Computed values

K4GeSe4 [Pnma, No. 62] was studied in r2SCAN+rVV10, where its cell volume per atom equals 32 Å³ per atom. Y2BiI [R-3m, No. 166] was studied in DFT (r2SCAN), where its cell volume per atom equals 32 Å³ per atom. Sc2Ta4O2Se11 [C2/m] was studied in r2SCAN+rVV10, where its cell volume per atom equals 23 Å³ per atom. KMgSiP2 [C2/m] was studied in r2SCAN+rVV10, where its cell volume per atom equals 23 Å³ per atom. Within DFT (r2SCAN), Ca2Pd2Sn [Fdd2] is found to have a cell volume per atom of 23 Å³ per atom. Within DFT (r2SCAN), LuAP [R3c, No. 161] is found to have a cell volume per atom of 10 Å³ per atom. Within DFT (r2SCAN), Ca2TiSiO6 [P21/c] is found to have a cell volume per atom of 10 Å³ per atom. In experiments on Ca2TiSiO6 (Fm-3m), the volume is 10.17 Å³/atom (diffraction). Within DFT (r2SCAN), LiCdZn [P3m1, No. 156] is found to have a cell volume per atom of 17 Å³ per atom.